Calculated properties

We ran DFT-PBEsol on Ag2TiWO6 (R3) and found that its atomic volume is 11.4 Å³ per atom.
We ran HSE06@PBE on HfNF (F-43m) and found that its theoretical minimum direct band gap is 5.650 eV.
When N substituting for S (site 3 of 3) in W2S3Se (P3m1) (1 in 12) is calculated with GFN1-xTB (tight binding), the theoretical max. energy gap near EF is 0.630 eV and the theoretical highest occupied to lowest unoccupied eigenvalue gap is 0.000 eV.
We ran optB88-vdW on Ga2NP(11-20) surface (P3m1, trigonal) (7.1 Å thick layer) and found that its VBM depth below vacuum is 5.60 eV.
We ran DFT-PBEsol on the (10-10) surface of AuCuSb2 (P-3m1) (7.4 Å film) and found that its theoretical band gap Eg is 0.00 eV.
We ran PBE+D3 on β-NaFeO2-type lithium indium selenide(010) surface (12.8 Å thick layer) and found that its electron affinity χ is 4.24 eV.
We ran DFT-PBE on Bi2P2Te2S (P2/m, monoclinic) (remark: doubtful: it includes the strain energy of another functional's geometry) and found that its mixing energy relative to Bi2P2Te3 and Bi2P2S3 in the R-3m structure is 4.224 meV per atom.
We ran DFT-PBE on InGaAlAs3(010) surface (Imm2, orthorhombic) (6.2 Å thick layer) and found that its surface energy per unit area is 0.60 J/m^2.
We ran AM05 on lanthanum hexaboride(110) surface (Pm-3m, cubic) (11.7 Å thick layer) and found that its workfunction is 4.81 eV. As measured, the (110) surface of LaB6 (Pm-3m) has a work function of 2.65 eV (single crystal, (110) face, 300 K, field-emission retarding potential).
We ran DFT-PBEsol on SnC2SiO8 (Imm2, orthorhombic) and found that its static dielectric constant κ is 7.3.
We ran PBE+D3 on CuBiOTe(100) surface (P4/nmm, tetragonal) (6.0 Å thick layer) and found that its workfunction is 3.65 eV.
When a neutral vacancy on the rubidium sublattice in cubic perovskite rubidium calcium fluoride (simulation box of 40 atoms) is calculated with DFT-PBEsol, the total magnetization of the cell is 0.997 Bohr magnetons.
When a silver substitutional on tin in ordered Sn0.5Ge0.5O2 (P-42_1m, tetragonal) (1 of 4 replaced) is calculated with TPSS (remark: doubtful: it includes the strain energy of another functional's geometry), the substitutional energy is 6.76 eV.
We ran DFT-PBEsol on MgZnSi2O6 (C2/c, monoclinic) and found that its formation energy from the elements is -2.62 eV atom⁻¹.
We ran DFT-PBE on a neutral Cd-on-Te antisite (next to 3 Cd and 1 Zn) in CdZnTe2 (R3m) (28-atom cell, from the pure elements) and found that its ΔEf is 2.87 eV.
When W2Mo2SeTe7 (Pm, monoclinic) is calculated with rev-vdW-DF2, the atomic volume is 24.8 Å³ per atom.
We ran PBE+D4 on ordered Li2S0.5Se0.5(11-20) surface (R-3m, rhombohedral) (4.2 Å thick layer) and found that its surface energy per unit area is 0.57 J/m^2.
We ran rev-vdW-DF2 on an indium substitutional on tungsten in 2H-tungsten telluride (P6_3/mmc, hexagonal) (1 of 8 replaced) and found that its lattice parameter a is 3.550 Å, its length of lattice vector c is 14.57 Å, its average of the 6 shortest interatomic distances from the doping site is 2.964 Å and its relative variation of the volume per atom is 4.102 %.
We ran GFN1-xTB (tight binding) on ordered Si0.5Ge0.5 (Fm-3m, cubic) and found that its K0 is 110 GPa.
When the (100) surface of orthorhombic PtSi (Pnma) (5.6 Å film) is calculated with DFT-PBEsol, the workfunction is 5.16 eV. In experiments on PtSi (Pnma), the work function is 5.4 eV (300 K).
We ran DFT-PBE on a neutral O interstitial in Nb3W2C2N3 (P3m1) (40-atom cell) and found that its largest displacement magnitude among host-lattice atoms is 0.692 Å.
When a neutral vacancy on the lanthanum sublattice in hexagonal lanthanum oxysulfide (P-3m1, trigonal) (simulation box of 30 atoms) is calculated with HSE03, the theoretical max. energy gap near EF is 3.507 eV, the theoretical highest occupied to lowest unoccupied eigenvalue gap is 0.000 eV, the total magnetization of the cell is 3 Bohr magnetons and the largest atomic spin magnetic moment is 0.302 Bohr magnetons.
When YScTa2O8 (P2) is calculated with DFT-PBEsol (remark: doubtful), the directionally averaged hole effective mass (harmonic mean) is 2.752 m_e.
We ran LDA (VWN) on rhombohedral antimony(0001) surface (11.1 Å thick layer) (remark: doubtful: it includes the strain energy of another functional's geometry) and found that its surface energy per unit area is 0.35 J/m^2.
We ran DFT-PBE on NiPd3 (Pm-3m, cubic) and found that its density of states N(E) averaged over approximately EF ± 0.4 eV is 1.554 states/eV per atom, its spin polarization near EF is -48.47 %, its largest atomic spin magnetic moment is 0.870 Bohr magnetons and its ΔE_mix vs. Fm-3m Ni and Fm-3m Pd is 28.77 meV per atom.
We ran PET-OMAD-S (machine-learned potential) on K3AuGe4(100) surface (Pmmn, orthorhombic) (9.9 Å thick layer) and found that its surface energy per unit area is 0.31 J/m^2.
We ran DFT-PBEsol on Si2CGe (P3m1, trigonal) and found that its atomic volume is 15.1 Å³ per atom.
We ran DFT-PBE on ZrGeSi(001) surface (C2/c, monoclinic) (6.8 Å thick layer) (remark: doubtful: it includes the strain energy of another functional's geometry) and found that its surface energy per unit area is 1.54 J/m^2.
When CoPtGeSi(100) surface (Pmn2_1, orthorhombic) (3.5 Å thick layer) is calculated with optB86b-vdW (remark: doubtful: it includes the strain energy of another functional's geometry), the surface energy per unit area is 1.56 J/m^2.
We ran DFT-PBE on Na6AuAgO4 (Cmmm, orthorhombic) (remark: doubtful) and found that its electron band mass is 0.98 m_e.
When hexagonal graphite (carbon) is calculated with rVV10, the lattice parameter a is 2.471 Å and the length of lattice vector c is 6.703 Å. In the lab, it shows a = 2.461, c = 6.697 Å (graphite).
We ran DFT-PBE on BaPbSSe (R3m, rhombohedral) and found that its lowest zone-centre optic mode frequency (negative when imaginary) is 37.40 cm^-1 and its mean high-frequency relative permittivity is 7.870.